Simulation summary

compound & symmetry & case & functional & remark & result & measured \\
\hline
hexagonal close-packed Al & - & +3.6% shear strain between [1-100] and [0001] & PBEsol & - & density of electronic states g(E) within roughly 0.2 eV on either side of the Fermi level 0.416 states/eV per atom; mean carrier speed at the Fermi energy 14.51 10⁵ m/s; shearing stress (τ) 0.763 GPa & - \\
CsK$_2$Br$_3$ & No. 139 & - & SevenNet-l3i5 (machine-learned potential) & without LO-TO splitting & top zone-centre optical mode 101 cm^-1 & - \\
HfSn$_2$O$_6$ & No. 162 & - & r2SCAN & - & density 7.814 g/cm3; avg. NN distance r$_{NN}$ 2.072 Å; lattice parameter along the a axis 5.255 Å; unit cell dimension c 4.549 Å; Sn-site bond length averaged over the 6 nearest neighbours 2.067 Å & - \\
tetragonal Cu2MgSiTe4 & I-42m & - & PET-OMat-S (machine-learned potential) & - & lowest ω$_{opt}$(Γ) (< 0 if imaginary) 46.69 cm^-1; κ$_l$,avg (300 K) 4.067 W/m-K; lattice thermal conductivity perpendicular to the c axis at 300 K 4.396 W/m-K; lattice thermal conductivity in the c direction at 300 K 3.410 W/m-K; mean κ$_{lat}$ of the monoisotopic crystal at T = 300 K 4.136 W/m-K & - \\
Cu3In2GaTe6 & Cm & - & HSE06 & - & cell volume per atom 29.6 A^3/atom & - \\
Cu$_2$VS$_4$ & No. 111 & - & r2SCAN+D3(BJ) & - & density of electronic states g(E) within roughly 0.4 eV on either side of the Fermi level 0.623 states/eV per atom & - \\
LaSi$_2$TaO$_8$ & No. 119 & - & SG4 & doubtful & CBM effective mass 2.15 m_0 & - \\
MgSeF & C2/m & - & PBEsol & - & cell volume per atom 19.1 A^3/atom & - \\
Ga$_4$InAs$_5$ & No. 119 & - & r2SCAN & - & reciprocal of the direction-averaged inverse hole effective mass 0.099 m_0 & - \\
In$_2$Ga$_2$N$_3$As & No. 25 & +1.2% biaxial strain in the (010) plane & r2SCAN-L & - & density of electronic states g(E) within roughly 0.2 eV on either side of the Fermi level 0.101 states/eV per atom & - \\
TiSnS4 & P3m1 & -2% biaxial strain in the (0001) plane & r2SCAN+D3(BJ) & - & ΔE vs. the undeformed cell 9.703 meV atom⁻¹; direction-averaged in-plane stress σ$_{ip}$ (positive for tension) -3.776 GPa & - \\
HfSiGe2O8 & P2/m & - & PBEsol & - & CBM effective mass 0.38 m_0 & - \\
Ga$_2$PAs & No. 156 & +2.25% shear strain between [11-20] and [1-100] & MACE-MPA-0+D3(BJ) (machine-learned potential) & - & ΔE vs. the undeformed cell 1.230 meV atom⁻¹; shearing stress (τ) 0.807 GPa & - \\
SnSi3 & Pmma & -2% uniaxial strain along [001] & HSE06 & - & density of electronic states g(E) within roughly 0.2 eV on either side of the Fermi level 0.056 states/eV per atom & - \\
Zr$_2$TiAu & No. 123 & - & SOGGA & - & density of electronic states g(E) within roughly 0.2 eV on either side of the Fermi level 0.874 states/eV per atom; mean carrier speed at the Fermi energy 2.563 10⁵ m/s & - \\
Na$_3$AgF$_3$Br & No. 221 & - & r2SCAN & - & ΔH$_f$ -2.03 eV per atom & - \\
Cd$_2$CuInSe$_4$ & No. 8 & - & r2SCAN+rVV10 & - & ΔH$_f$ -0.60 eV per atom & - \\
B11 TiCu & - & +4.5% shear strain between [100] and [001] & r2SCAN & without LO-TO splitting & top zone-centre optical mode 316 cm^-1 & - \\
NiAu$_3$ & No. 139 & - & PBEsol & - & basal-plane resistivity scaling figure of merit (ρ$_{0λ}$) 9.087 10⁻¹⁶ Ω m²; product of resistivity and electron mean free path along the c direction 8.955 10⁻¹⁶ Ω m² & - \\
ZrTiPd & No. 63 & - & LDA & doubtful: it includes the strain energy of another functional's geometry & ΔH$_f$ -0.43 eV per atom & - \\
Mg3CdTeS3 & R3m & +1% uniaxial strain along [11-20] & r2SCAN & - & lattice parameter along the a axis 8.360 Å; unit cell dimension c 10.16 Å; density 3.290 g/cm3; avg. NN distance r$_{NN}$ 2.525 Å; shortest bond length from Mg to its first coordination sphere 2.481 Å; longest center-to-vertex distance in the Mg coordination polyhedron 2.720 Å & - \\
HfTiNb$_8$ & No. 65 & +3% biaxial strain in the (010) plane & PBEsol & - & longest center-to-vertex distance in the Nb coordination polyhedron 3.365 Å; strain component in the direction normal to (010) -4.379 % & - \\
GeO$_2$ & No. 46 & +2% uniaxial strain along [100] & r2SCAN+SOC & - & cell volume per atom 19.0 A^3/atom & unstrained GeO2 (P42/mnm): volume 9.23 Å³/atom (diffraction) \\
CuAlSnSe4 & I-4 & +2% biaxial strain in the (001) plane & r2SCAN & - & lowest ω$_{opt}$(Γ) (< 0 if imaginary) 65.85 cm^-1 & - \\
ScTaB$_4$ & No. 191 & - & r2SCAN & - & density of electronic states g(E) within roughly 0.2 eV on either side of the Fermi level 0.143 states/eV per atom; orientationally averaged unscreened plasma frequency 4.582 eV; in-plane Drude plasma frequency 4.931 eV; Drude plasma energy ħω_p along the c axis 3.789 eV; ρ × λ (directional average) 18.85 10⁻¹⁶ Ω m²; basal-plane resistivity scaling figure of merit (ρ$_{0λ}$) 15.93 10⁻¹⁶ Ω m² & - \\
η-Mn$_3$N$_2$ & - & +3% biaxial strain in the (001) plane & AM05 & - & density of electronic states g(E) within roughly 0.4 eV on either side of the Fermi level 0.465 states/eV per atom; largest atomic spin magnetic moment 3.325 μ_B & unstrained Mn3N2 (I4/mmm): ordered moment 3.4 μB (for Mn, 11 K, neutron powder diffraction) \\
4H-SiC & - & at 2.5 GPa & HSE06 & - & calculated band gap 3.22 eV & SiC (4H, P63mc) at ambient pressure: band gap 3.2 eV (indirect) \\
Na$_2$TlNbO$_4$ & No. 121 & -2% biaxial strain in the (001) plane & r2SCAN & - & lattice parameter along the a axis 5.767 Å; unit cell dimension c 7.933 Å; density 5.126 g/cm3; avg. NN distance r$_{NN}$ 2.080 Å; shortest bond length from Na to its first coordination sphere 2.296 Å; longest center-to-vertex distance in the Na coordination polyhedron 2.296 Å & - \\
TiTaNb$_2$ & No. 47 & - & r2SCAN & - & cell volume per atom 17.7 A^3/atom & - \\
Pb$_2$Si$_2$CGe$_3$ & No. 8 & - & r2SCAN & - & cell volume per atom 22.8 A^3/atom & - \\
Cu$_2$Ge & No. 225 & - & PBEsol & without LO-TO splitting & top zone-centre optical mode 230 cm^-1 & - \\
SrCu$_2$Sn$_2$ & No. 12 & +2% uniaxial strain along [001], other dimensions held & HSE06 & without LO-TO splitting & top zone-centre optical mode 186 cm^-1 & - \\